DFT results

GeLiLuNi [F4̄3m, no. 216] / DFT-PBEsol / conduction-band effective mass: 0.55 mₑ
Ba₄Ge₄MgSr₃ [Pm, no. 6] / PET-OMat-S (machine-learned potential) / ΔEf: -0.50 eV per atom
AgHfScTe₄ [Imma, no. 74] / PET-MAD-S 1.6 (machine-learned potential) / lowest zone-center optical phonon frequency (negative if imaginary): 41.34 1/cm
diniobium pentoxide [Pmma, no. 51] / DFT-PBEsol / average volume per atom: 12.4 Å^3/atom [experimental value: Nb2O5 (C2/c): volume = 11.91 Å³/atom (diffraction)]
C5H4N2O3S2 [P-1], at 0.5 GPa / r²SCAN-L / computed energy band gap: 2.18 eV
Zr2Nb2Ge3 [C2/m], +1.5% biaxial strain in the (001) plane / SevenNet-0 (machine-learned potential) / average volume per atom: 18.7 Å^3/atom
AgAu₂Cu₂Pd₃ [R3m, no. 160] / DFT-PBEsol / density: 13.38 g/cm³ / mean NN distance: 2.607 Å / lattice parameter along the a axis: 4.376 Å / c: 21.29 Å / average distance from the Pd site to the atoms in its nearest-neighbour shell: 2.820 Å
Pb₅S₂Se₄Sn [C2/m, no. 12] / MS-PBEl (remark: doubtful: it includes the strain energy of another functional's geometry) / ΔEf: -0.45 eV per atom